How well do first-principles methods describe ScPtIn (P-62m)?

Lattice constant a. Calculations give 7.551 Å with DFT (r2SCAN). Measurements give 7.546 Å (single crystal, single-crystal X-ray diffraction).

Lattice constant c. Calculations give 3.537 Å with DFT (r2SCAN). Experiment gives 3.483 Å (single crystal, single-crystal X-ray diffraction).